DFT results

PBEsol gives ZrAl2CaO6 [R32] an electron band mass of 1.75 m_0.

PBE gives Mn17Sm2C2 [C2/m] a unit cell dimension a of 9.565 angstrom, a lattice parameter b of 8.665 angstrom, a cell parameter along the c axis of 6.439 angstrom and an interaxial angle β in the conventional cell of 98.20 deg.

vdW-DF-cx predicts that AlRuMnTa [F-43m] ((001) plane strained biaxially by -1.5%) has a cell volume per atom of 13.6 Å³ per atom.

When Sn2Co3S2 (R-3m) is measured, the volume is 15.54 Å³/atom (diffraction). SevenNet-0 (machine-learned potential) predicts that shandite Sn2Co3S2 has a cell volume per atom of 15.8 Å³ per atom.

PET-OMat-S (machine-learned potential) predicts that Ir3Cu4Al5 [Cmm2] (remark: without LO-TO splitting) has a highest optical phonon frequency at Γ of 385 cm⁻¹.

PBE predicts that a 2D sheet of InI (in-plane uniaxial ε = +0.5%, ⊥ shortest lattice translation) has an E_strain of 0.005 meV/atom and a 2D uniaxial stress σ (positive in tension) of 0.038 N/m.

PBEsol gives RhLaGe3 [I4mm] ((110) plane strained biaxially by -1.5%) a cell volume per atom of 19.1 Å³ per atom.

PBEsol predicts that Pb2K2Se5 [C2/c] (remark: doubtful: it includes the strain energy of another functional's geometry) has a ΔEf of -0.60 eV per atom.

MACE-MPA-0 (machine-learned potential) gives AlCuOSe [Pmm2] (remark: doubtful: it includes the strain energy of another functional's geometry) a ΔEf of -0.89 eV per atom.

PBE0 predicts that Na2Cd3Te4 [P-43m] (on the lattice of Na2Mg3Te4) has a computed lowest direct bandgap of 2.602 eV.

PBE predicts that MoPO5 [P4/n] has a computed band-gap energy of 0.62 eV.

rVV10 gives W3MoO8 [P-6m2] a cell volume per atom of 11.7 Å³ per atom.

PBE predicts that Fe3HoB3 [P63/mmc] (remark: 4f levels left out) has a computed band gap on the k-point mesh, which may exceed the true gap (0 if below 0.1 eV) of 0.00 eV.

rSCAN predicts that Ni6BSi2 [P-62m] has an electronic DOS in a window of about ±0.2 eV centered on the Fermi energy of 0.433 states/eV per atom.

PBE gives NbHfO4 [R-3m] (+3.6% uniaxial deformation along [0001], cell otherwise fixed) an electronic DOS in a window of about ±0.2 eV centered on the Fermi energy of 0.951 states/eV per atom, an E_strain of 11.96 meV/atom and a uniaxial stress σ (positive in tension) of 10.45 GPa.

r2SCAN predicts that MoP [P-6m2] has an electronic DOS in a window of about ±0.2 eV centered on the Fermi energy of 0.372 states/eV per atom and a mean carrier speed at the Fermi energy of 6.427 10⁵ m/s.

vdW-DF-cx predicts that MoWN2Br2 [P-6m2] has an electronic DOS in a window of about ±0.2 eV centered on the Fermi energy of 0.700 states/eV per atom.

LDA predicts that BeCl2 [Fm-3m] (remark: doubtful: it includes the strain energy of another functional's geometry) has a relative energy vs. the Ibam polymorph of 982.1 meV/atom.

PBE gives InAlGe [P63/mmc] (at 4 GPa) (remark: doubtful) an electronic DOS in a window of about ±0.2 eV centered on the Fermi energy of 0.421 states/eV per atom.

PET-OMat-S (machine-learned potential) gives RuBC [P63mc] an incompressibility of 305 GPa.

SCAN gives Co5PtFeMn [Pmmm] (+1% axial strain in the [010] direction) an electronic DOS in a window of about ±0.2 eV centered on the Fermi energy of 0.564 states/eV per atom, a spin polarization ratio near the Fermi energy of -46.07 % and a largest local spin magnetic moment μ_spin of 3.636 μ_B.

PBE gives Li2ClBr [R-3m] a unit cell dimension a of 3.773 angstrom, a cell parameter along the c axis of 18.46 angstrom, a calculated density of 2.830 g/cm3, an average nearest-neighbour interatomic distance of 2.644 angstrom, a shortest center-to-vertex distance in the Cl coordination polyhedron of 2.620 angstrom and a longest Cl–neighbour distance in the first coordination sphere of 2.620 angstrom.

PBE gives MnIr [P4/mmm] (remark: not the ground state) a net magnetic moment μ of 0.63 Bohr magnetons per atom.

PBE gives NbTaP2 [C2] a cell volume per atom of 15.9 Å³ per atom.